Calculated properties

When AgCaF4 (I41/a) is calculated with GGA-PBEsol, the lowest zone-centre optic mode frequency (negative when imaginary) is 34.58 cm-1. When RuHf2 (P4/mmm) is calculated with HISS, the density of states within about 0.2 eV of the Fermi energy is 0.511 states/eV per atom. When Sn2Ni3 (R-3m) is calculated with GGA-PBEsol, the bulk modulus B0 is 133 GPa. When Sc8AsP3Se4 (R-3m) is calculated with HSE, the density of states within about 0.4 eV of the Fermi energy is 0.313 states/eV per atom and the energy relative to the composition-weighted average of Sc2AsSe and Sc2PSe in their R-3m forms is 1.705 meV/atom. When a substitutional Pt impurity at the Co site (site 6 of 7) in Co7Rh2Ir5 (P3m1) (doped with 4.76% platinum) is calculated with GGA-PBEsol, the density of states within about 0.4 eV of the Fermi energy is 1.217 states/eV per atom, the spin polarization P close to the Fermi level is -7.44 %, the net magnetic moment of the simulation cell (spin only) is 37.78 Bohr magnetons and the maximum atom-resolved spin moment is 1.805 Bohr magnetons. When ilmenite CdTiO3 (R-3) is calculated with HSE, the theoretical band-gap energy is 4.64 eV. When CdTiO3 (R-3) is measured, the band gap is 4.03 eV (film, 174.85 nm, UV-Vis transmission). When a (101)-oriented surface of AuCo2Zr2 (P4/mbm) (d_slab = 10.3 Å) is calculated with HSE, the density of states within about 0.2 eV of the Fermi energy is 0.525 states/eV per atom. We ran r2SCAN+rVV10 on Co2MoTi3SiGe2 (Pm) and found that its ΔEf is -0.60 eV per atom. When a neutral Ag-on-Al antisite (site 3 of 6) in NiAgCu2Al6 (Cm) (30-atom cell) is calculated with vdW-DF2, the density of states within about 0.4 eV of the Fermi energy is 0.236 states/eV per atom. We ran BLYP on BaGa2Ge2 (P-3m1) and found that its ΔEf is -0.34 eV per atom. When a (010)-oriented surface of Ni2Co2Ru3 (Cm) (d_slab = 5.1 Å) is calculated with HISS (remark: doubtful: it includes the strain energy of another functional's geometry), the surface formation energy is 2.12 J/m^2. When Cu7Ag2 (I4/mmm) is calculated with vdW-DF3-opt1, the density of states within about 0.2 eV of the Fermi energy is 0.299 states/eV per atom. We ran GGA-PBEsol on Cu2NiMn (I4/mmm) and found that its ΔEf is 0.03 eV per atom. We ran HSE12 on a substitutional Nb impurity at the Ta site in GaCoTaLi (F-43m) (substitution level 1/8) and found that its theoretical largest Eg near the Fermi energy is 1.763 eV and its theoretical HOMO-LUMO energy gap ΔEHL is 1.763 eV. We ran r2SCAN+rVV10 on Sn2HfIn4O12 (P1) and found that its optical absorption threshold at 10 per micron is 3.953 eV, its reflectance (589 nm) is 13.03 %, its index of refraction at 589 nm is 2.130, its extinction coefficient κ (λ = 589 nm) is 0.000, its index of refraction at 193 nm is 2.228 and its extinction coefficient κ (λ = 193 nm) is 0.682. When a neutral P-on-Ga antisite (site 2 of 2) in In2GaP3 (R3) (24-atom cell, from the pure elements) is calculated with HSE (remark: doubtful: it includes the strain energy of another functional's geometry), the defect formation enthalpy ΔHf is 3.14 eV.